Computed values

WC predicts that PdGeS in Pca21 (+1.5% biaxial strain in the (010) plane, other dimensions held) (remark: doubtful: the gap is so narrow that the bands may be crossed or inverted) has a calculated smallest direct gap of 0.466 eV. r2SCAN0 predicts that AlCsS2 in R-3m has a calculated smallest direct gap of 4.428 eV. HSE06 gives Cd3Hg2ZnTe6 in P3m1 a calculated smallest direct gap of 0.766 eV. HSE06 gives CuLaSTe in R-3m (fixed YCuSTe cell) a calculated smallest direct gap of 1.953 eV. Measurements on N2 (Pa-3) find an optical gap of 8.5 eV (film, 6 K, VUV absorption). HSE06+D3(BJ) gives α-nitrogen in Pa-3 (under +2.25% shear between [001] and [110]) a calculated smallest direct gap of 9.444 eV. In experiments on ZnSb2O6 (P42/mnm), the optical gap is 3.38 eV (the weak onset of a forbidden direct transition, at an unstated temperature, from a Tauc plot, on a single crystal). M05 gives zinc antimonate in C2/m a calculated smallest direct gap of 3.672 eV. M06-2X predicts that C2Cl4N3P in Cmcm (+0.5% biaxial strain in the (001) plane) has a calculated smallest direct gap of 7.596 eV. BLYP+D3(BJ) gives In4Ga2Se5S in P3m1 (-2.4% uniaxial strain along [1-100]) a calculated smallest direct gap of 0.718 eV. HSEsol predicts that InGa3P4 in P3m1 has a calculated smallest direct gap of 1.657 eV. AM05 predicts that Cs3NaSe4 in Immm has a calculated smallest direct gap of 1.033 eV. TASK gives AgCsF6Pt in P312 (fixed RbAgPtF6 cell) a calculated smallest direct gap of 2.480 eV. PBEsol predicts that Al2Ga2NP3 in Cm ((100) biaxial strain, ε∥ = +2%, ε⊥ = 0) has a calculated smallest direct gap of 0.405 eV. HSE06 predicts that Al5As3InP3 in P3m1 has a calculated smallest direct gap of 2.044 eV and a hole mass (harmonic mean over directions) of 0.313 m_e. B3LYP predicts that Bi2CdSr2 in Cmc2_1 (fixed Sr2MgBi2 cell) has a calculated smallest direct gap of 0.821 eV. rVV10 predicts that BiKSeTe in R3m has a calculated smallest direct gap of 1.149 eV. HSE12s gives HfS6Sn2 in C2/m a calculated smallest direct gap of 2.046 eV.